Simulation summary

| formula | symmetry | case | functional | remark | formation energy per atom [eV/atom] | experiment |
|---|---|---|---|---|---|---|
| InGaNAs | Cm | - | r²SCAN+D3(BJ) | - | -0.03 | - |
| VTiCa₂O₆ | P4/mmm | - | PBE | doubtful: it includes the strain energy of another functional's geometry | -2.89 | - |
| MnFeB2 | P21/m | - | PBEsol | - | -0.51 | - |
| ZrTiO4 | Pmmn | - | revTPSS | doubtful: it includes the strain energy of another functional's geometry | -3.12 | ZrTiO4 (orthorhombic alpha-PbO2 type, disordered, Pbcn): formation enthalpy = -2015 kJ/mol (powder, 298 K, oxide-melt solution calorimetry with tabulated oxide enthalpies) |
| Ga₄Tl₄S₃Se₅ | P3m1 | - | PBE+D3(BJ) | - | -0.36 | - |
| Mn₂₃Tb₆P | Fm3̄m | - | PBE | - | 0.00 | - |
| NbTa₂P₃ | P3m1 | - | r2SCAN | - | -0.19 | - |
| Cu2SnS3 | Cm | Cm order | r2SCAN | - | -0.36 | Cu2SnS3 (phase not stated): formation enthalpy = -263.79 kJ/mol (298 K, from measured reaction enthalpy plus reference data) |
| MoSeTe | P6̄m2 | - | PBEsol | doubtful: it includes the strain energy of another functional's geometry | -0.42 | - |
| NiAs-type TiTe | - | - | LDA | - | -0.71 | - |
| YSc₇N₈ | C2/m | - | PBE | - | -1.85 | - |
| Co₃MnCs₄F₁₂ | C2/m | - | PBE+U | - | -2.74 | - |